{"compound": "orthorhombic Hg2BeSeTe2", "space_group": "#44", "system": "at 3 gigapascals", "method": "r2SCAN+rVV10+SOC", "mean atomic volume [Å³/atom]": 26.6}
{"compound": "cubic HgGa7", "space_group": "#225", "method": "DFT-HSE06", "mean atomic volume [Å³/atom]": 19.3}
{"compound": "orthorhombic Mn3Sn2Al", "space_group": "#65", "method": "DFT-HSE06", "remark": "not the ground state", "mean atomic volume [Å³/atom]": 19.7}
{"compound": "zinc-blende GaN", "space_group": "#216", "system": "-3% (110) biaxial strain", "experiment": "unstrained GaN (P63mc): volume 11.52 Å³/atom (diffraction)", "method": "DFT-PBEsol", "mean atomic volume [Å³/atom]": 10.9}
{"compound": "HP-Bi2O3", "space_group": "P31c", "system": "-1.6% biaxial strain in the (0001) plane", "experiment": "unstrained Bi2O3 (P-421c): volume 16.88 Å³/atom (diffraction)", "method": "DFT-PBEsol", "mean atomic volume [Å³/atom]": 15.0}
{"compound": "PbSnSSe", "space_group": "R3m", "system": "at 0.5 GPa", "method": "r2SCAN+SOC", "mean atomic volume [Å³/atom]": 26.8}
{"compound": "monoclinic Mg3Nb2O8", "space_group": "#12", "method": "DFT (LDA)", "mean atomic volume [Å³/atom]": 11.5}
{"compound": "tetragonal Sc6IrRu3Tl2", "space_group": "#107", "method": "DFT-r2SCAN", "mean atomic volume [Å³/atom]": 18.5}
{"compound": "SiBr3", "space_group": "R-3", "system": "at 4 GPa", "experiment": "SiBr3 (C2/m) at ambient pressure: volume 33.76 Å³/atom (173 K, diffraction)", "method": "rVV10", "mean atomic volume [Å³/atom]": 27.0}
{"compound": "rhombohedral MgCN2", "space_group": "#166", "method": "DFT (LDA)", "mean atomic volume [Å³/atom]": 10.6}
{"compound": "tetragonal AgIn3Sb2Te2", "space_group": "#115", "method": "BLYP", "mean atomic volume [Å³/atom]": 38.5}
{"compound": "tetragonal Sc2TiZnN", "space_group": "#123", "method": "DFT-r2SCAN", "mean atomic volume [Å³/atom]": 15.7}
{"compound": "monoclinic CuSn2GaO4", "space_group": "#12", "method": "HSE12s", "mean atomic volume [Å³/atom]": 14.2}
{"compound": "tetragonal SnZrSe4", "space_group": "#82", "method": "PET-OMat-S (machine-learned potential)", "mean atomic volume [Å³/atom]": 34.8}
{"compound": "tetragonal SiGe3O8", "space_group": "#81", "method": "PET-OMAD-S+D3(BJ) (machine-learned potential)", "mean atomic volume [Å³/atom]": 15.1}
{"compound": "triclinic GaPS2Se2", "space_group": "#1", "method": "PET-OMAD-S (machine-learned potential)", "mean atomic volume [Å³/atom]": 23.8}
{"compound": "tetragonal CsLiZnSe2", "space_group": "#119", "method": "DFT-r2SCAN", "mean atomic volume [Å³/atom]": 26.0}
{"compound": "TaS2", "space_group": "R-3m", "system": "-1.6% biaxial strain in the (0001) plane", "experiment": "unstrained TaS2 (Fmm2): volume 35.06 Å³/atom (diffraction)", "method": "r2SCAN+D3(BJ)", "mean atomic volume [Å³/atom]": 19.2}
{"compound": "orthorhombic Ru2PtAl3", "space_group": "#65", "system": "at 3 gigapascals", "method": "HSE03", "mean atomic volume [Å³/atom]": 13.2}
{"compound": "monoclinic La2Ag2O5", "space_group": "#12", "system": "at 2 gigapascals", "method": "HSE12s", "mean atomic volume [Å³/atom]": 14.8}
{"compound": "hexagonal La2Zn2GeSn", "space_group": "#187", "method": "WC", "mean atomic volume [Å³/atom]": 24.0}
{"compound": "wurtzite ZnSe", "experiment": "volume 22.39 Å³/atom (diffraction)", "method": "DFT (LDA)", "mean atomic volume [Å³/atom]": 21.6}
{"compound": "monoclinic TiTaVC2", "space_group": "#5", "method": "r2SCAN+SOC", "mean atomic volume [Å³/atom]": 12.0}
{"compound": "tetragonal Al4NPAs2", "space_group": "#115", "method": "DFT-PBEsol", "mean atomic volume [Å³/atom]": 18.3}